Simulation summary

We ran r²SCAN on Pt2Mo-type MoNi2 and found that its volume is 12 Å³/atom.
We ran LDA on Ni2Si3 in P63/mmc and found that its volume is 12 Å³/atom.
We ran r²SCAN on the Y-Co-In compound Y2Co2In in P4/mbm and found that its volume is 21 Å³/atom.
We ran OFR2 on the Fe-Co compound FeCo2 in P4/mmm and found that its volume is 11 Å³/atom.
We ran r²SCAN on Sc32MnSb31 in Im-3m and found that its volume is 24 Å³/atom.
When Na2MgSn in P63/mmc is calculated with r²SCAN, the volume is 28 Å³/atom. In the lab, it shows a volume of 27.85 Å³/atom (293 K, diffraction).
We ran r²SCAN on In28Ga3BO48 in P-1 and found that its volume is 13 Å³/atom.
We ran r²SCAN on NdMg3 in Fm-3m and found that its volume is 25 Å³/atom. When it is measured, the volume is 25.23 Å³/atom (diffraction).
We ran r²SCAN+U on ordered W0.0625Mo1.9375O3 in R3 and found that its volume is 12 Å³/atom.
We ran r²SCAN on Ca2Ni3Ge2 (calcium nickel germanide) in Pmma and found that its volume is 18 Å³/atom.
We ran r²SCAN+U on Zn7Ni8CrO16 in C2/m and found that its volume is 10 Å³/atom.
We ran r²SCAN on Ba5Co5O14 (barium cobalt oxide) in P-3m1 and found that its volume is 14 Å³/atom.
When GaTaF6 (gallium tantalum fluoride) in C2/c (NM calculation) is calculated with r²SCAN, the volume is 17 Å³/atom.
We ran r²SCAN on the Ba-Sr-Au compound Ba2Sr2Au3 in Cmcm and found that its volume is 36 Å³/atom.
We ran r²SCAN on Hf12Zr4CN15 in P-3m1 (NM calculation) and found that its volume is 12 Å³/atom.
When Cr2UO6 (chromium uranium oxide) in P-31m is calculated with r²SCAN+rVV10, the volume is 11 Å³/atom. In the lab, it shows a volume of 11.07 Å³/atom (diffraction).
When C2H4O2SeS in Pc is calculated with r²SCAN+rVV10, the volume is 11 Å³/atom. Measurements on C2H4O2SeS (Pc) find a volume of 11.87 Å³/atom (173 K, diffraction).
When the Os-Ir compound Os2Ir in Cmcm is calculated with r²SCAN, the volume is 14 Å³/atom.
We ran r²SCAN on PdCrO2 (palladium chromium oxide) in R-3m and found that its volume is 11 Å³/atom.
We ran r²SCAN on SrIn2S4 (strontium indium sulfide) in Imma and found that its volume is 26 Å³/atom. As measured, SrIn2S4 (Fddd) has a volume of 25.66 Å³/atom (diffraction).
When Tb(SeO3)Br in Pnma is calculated with r²SCAN+rVV10, the volume is 19 Å³/atom.
We ran r²SCAN+rVV10 on AuIn3P2Te2 in P-4m2 and found that its volume is 29 Å³/atom.
We ran r²SCAN on Zn7IrO4(O2)6 in P1 and found that its volume is 10 Å³/atom.
We ran r²SCAN+rVV10 on K2PbTe2 (potassium lead telluride) in Cmc2_1 and found that its volume is 38 Å³/atom.
When CaMg2N2 (calcium magnesium nitride) in P-3m1 is calculated with r²SCAN, the volume is 13 Å³/atom.
When Th3Si2 (thorium silicide) in P4/mbm is calculated with r²SCAN, the volume is 26 Å³/atom. In the lab, it shows a volume of 25.50 Å³/atom (diffraction).
We ran r²SCAN+rVV10 on CaHo2Te2Se2 in P2/m and found that its volume is 30 Å³/atom.
We ran GGA-PBEsol on Ba15PbHf16O48 in Cm and found that its volume is 14 Å³/atom.
We ran LDA on the Li-Ru-Al compound LiRu3Al4 in Pmmm and found that its volume is 13 Å³/atom.
When PrSmSi (praseodymium samarium silicide) in I4/mmm is calculated with r²SCAN+rVV10, the volume is 28 Å³/atom.
We ran r²SCAN on PuMnGe (plutonium manganese germanide) in P6_3/mmc and found that its volume is 20 Å³/atom.
We ran r²SCAN on ordered SrGa1.5Al0.5 in P-6m2 and found that its volume is 26 Å³/atom.